Calculated properties

According to r2SCAN, hafnium zirconium arsenide (HfZrAs2) (space group P-6m2) has an energy of formation of -1.25 eV/atom. According to PBE+D3(BJ), SnMoS4 (space group Cm) has an energy of formation of -0.45 eV/atom. According to HSE06@PBE, the (110) surface of zinc-blende BP (space group F-43m) (9.6 Å film) has a theoretical smallest direct gap of 2.331 eV. When BP (F-43m) is measured, the smallest direct gap is 4.25 eV (film, photo- and electroreflectance). According to HSE06@PBE, the neutral tellurium vacancy (site 2 of 3) in Mo2STe3 (space group P3m1) (calculated in a cell of 24 atoms) has a theoretical widest gap near the Fermi level of 0.663 eV and a theoretical gap between filled and empty levels of 0.663 eV. At the PBEsol level, the bcc Fe(111) surface (4.0 Å thin film) shows a theoretical band gap of 0.00 eV. When bulk Fe (Im-3m) is measured, the band gap is 0 eV (a metal, no gap). According to SCAN, a 2D sheet of GeSb2Se2Te2 (space group R3m) (2-layer stack) (remark: doubtful: the gap is so narrow that the bands may be crossed or inverted) has a theoretical smallest direct gap of 0.133 eV. According to SevenNet-l3i5 (machine-learned potential), Sn2Si3C2Ge3 (space group R3m) (remark: doubtful: it relaxed to a cell whose proportions differ from the given one's by over 8%) has a bulk modulus of 84 GPa. At the PBEsol level, a neutral Ga vacancy (site 2 of 3) in Ga3Al3PSb5 (space group P3m1) (36-atom cell, from the pure elements) (remark: doubtful: it includes the strain energy of another functional's geometry) shows a defect formation energy of 1.72 eV. At the PBEsol level, an arsenic substitutional on tin (next to 3 Si and 1 Sn) in SiSn (space group P3m1) (1 in every 12 substituted) shows a substitution energy of 0.48 eV. At the RPBE level, a carbon substitutional on germanium in GeSi5 (space group P-1) (1 in every 4 substituted) (remark: doubtful: it includes the strain energy of another functional's geometry) shows a substitution energy of 1.74 eV. At the PBE level, a gallium substitutional on cadmium in intermetallic Na2CdPb (space group F-43m) (1 in every 8 substituted) (remark: doubtful: it includes the strain energy of another functional's geometry) shows a substitution energy of 0.48 eV. At the rev-vdW-DF2 level, tungsten molybdenum telluride (WMoTe4) (space group Pmmn) shows a lattice constant a of 3.550 Å, a lattice constant b of 14.10 Å, a lattice constant c of 6.150 Å, a density of 8.526 g/cm³, a mean distance to the nearest neighbour of 2.740 Å and a mean spacing of the layers of 7.050 Å.